DFT results

At the DFT (r2SCAN) level, cubic dizirconium carbide shows a formation energy of -0.74 eV/atom.
At the DFT (r2SCAN) level, the LiZn2GaO4 (102) surface in I-42m shows a surface energy of 1.35 J m⁻².
At the phonons alone in r2SCAN, at 300 K level, ScNbB4 in P6/mmm (spin-orbit: if heavy) shows a resistivity due to electron-phonon scattering at 300 K of 8.06 μΩ-cm and an electron MFP at 300 K (r²SCAN, incl. SOC correction if any) of 25.3 nm.
At the DFT-PBEsol level, Nb2In7N in R-3m shows a V/N of 21.3 A^3/atom.
According to r2SCAN's bands fitted to HSE06's (with spin-orbit coupling), I-copper tungsten selenide (temperature: 600, bands: hse06, carriers: holes, doping: 19) has an input bandgap (HSE06+SOC) of 1.98 eV.
At the r2SCAN+rVV10 level, GeVO4F in P21/m shows a crystal density of 4.01 g cm⁻³, a formation energy with respect to competing phases of 70 meV/atom and an E_coh per atom of 5.31 eV/atom.
According to r2SCAN+D4, Li4Ag2PoTe2 in P-3m1 has an elastic shear modulus of 16 GPa and a modulus of elasticity in tension of 42 GPa.
At the DFT (r2SCAN) level, the (100) surface of KNa11Al4F24 in P1 shows a surface energy of 0.56 J m⁻².
At the DFT-PBEsol level, the ordered CaIn0.5Ga0.5 (331) surface in Fm-3m shows an electron work function of 3.19 eV.
At the DFT (r2SCAN) level, CaMgAlSiP in P3m1 shows a V/N of 21.3 A^3/atom.
At the hybrid DFT (HSE06) level, HoNb3O6 in P6322 (remark: 4f levels left out) shows a calculated bandgap of 2.19 eV.
According to Boltzmann equation in r2SCAN, Cu2CdGeTe2S2 in C2 has a proportion of the phonon thermal conductivity due to interband tunnelling at 300 K in r2SCAN of 2.00 %, a max/min LTC anisotropy at 300 K (DFT-r2SCAN + BTE) of 1.14, a minimum principal component of κ_ph(300 K) from the BTE at the r²SCAN level of 3.38 W/m-K, a mean fractional phonon linewidth ⟨Γ/ω⟩ at T = 300 K from r²SCAN of 2.4 % and a κ_l,avg (300 K, phonon BTE, r2SCAN) of 3.67 W/m-K.
According to DFT (r2SCAN), Lu2O2(O2) in Fmmm has a magnetic moment of 0.00 μ_B/atom.
According to r2SCAN+rVV10, ZrRuOsSn in F-43m has a V/N of 16.7 A^3/atom.
According to r2SCAN+rVV10, the ordered Mg0.25Zn0.75Te (102) surface in I-42m has an ionisation energy of 5.57 eV.
According to Boltzmann equation in r2SCAN, Mg2GaSbN4 in I-4 (temperature: 300) has a r2SCAN direction-averaged lattice thermal conductivity κ_L at 300 K of 55.2 W/m-K, a minimum principal component of κ_ph(300 K) from the BTE at the r²SCAN level of 53.36 W/m-K, a max/min LTC anisotropy at 300 K (DFT-r2SCAN + BTE) of 1.10, a ⟨Γ/ω⟩ (phonon BTE, r2SCAN, 300 K) of 0.41 % and a fraction of the phonon thermal conductivity carried by interband tunneling at 300 K (r2SCAN BTE) of 0.13 %.
In the lab, HfSnS3 (Pnma) shows a volume of 23.42 Å³/atom (diffraction). At the r2SCAN+rVV10 level, HfSnS3 in Pnma shows a V/N of 23.7 A^3/atom.
According to DFT (r2SCAN), the (110) surface of PdTi3O7 in P21/m has a surface energy of 0.55 J m⁻².
According to hybrid DFT (HSE06), PdGe2O6 in Pnnm has a magnetic moment of 0.00 μ_B/atom.
At the r2SCAN, harmonic level, Sc2SiBSe in P-6m2 shows a min ω_opt(Γ) (r2SCAN, < 0 if imaginary) of 169 cm^-1, a r2SCAN frequency of the highest-lying Γ phonon before the LO-TO correction of 667 cm^-1, a min. cell-doubling phonon freq. (r2SCAN, imaginary as negative) of 100 cm^-1, a frequency of the leading phonon instability in r²SCAN (negative, 0 if no mode is unstable) of 0 cm^-1, a phonon cutoff frequency from r2SCAN of 672 cm^-1 and an average phonon frequency (r2SCAN) of 294 cm^-1.
At the DFT (r2SCAN) level, Ca6GeO8 in Fm-3m shows an elastic shear modulus of 76 GPa and a modulus of elasticity in tension of 186 GPa.
At the r2SCAN+rVV10 level, RaZrS3 in P63/mmc shows a V/N of 26.2 A^3/atom.
According to DFT (r2SCAN), MoBe2C2 in P63/mmc has a V/N of 8.1 A^3/atom.
According to DFT (r2SCAN), KCaCrO4F in C2/c has a magnetic moment of 0.00 μ_B/atom.
At the DFT (r2SCAN) level, Gd2Fe3Ni7 in R3m shows a largest atom-resolved magnetic moment of 7.16 μ_B, a J_s of 0.18 T, a magnitude of the spin polarisation P at the Fermi energy of 72 % and an energy by which FM order is favored over the best competing order of -29 meV per magnetic atom.
According to r2SCAN+rVV10, CuPdCl4 in Pbam has a V/N of 22.3 A^3/atom.
According to DFT (r2SCAN), Mn3Fe in Pm-3n has a V/N of 13.2 A^3/atom.
According to r2SCAN+rVV10, LiMg2Sc2AsS4 in C2/m has a magnetic moment of 0.00 μ_B/atom.
According to hybrid DFT (HSE06), Mg3Be2N3F in P21/m has a calculated bandgap of 3.19 eV.
At the r2SCAN's bands fitted to HSE06's (with spin-orbit coupling) level, ordered GaSb0.5P0.5 in I-42d (temperature: 900, bands: hse06, carriers: electrons, doping: 19) shows an input bandgap (HSE06+SOC) of 1.53 eV.
At the r2SCAN+rVV10 level, α-PbSnF4 in P4/nmm shows a bulk modulus B of 38 GPa.
At the DFT (r2SCAN) level, KHf2Zr4As3Te6 in Cm shows a V/N of 30.4 A^3/atom.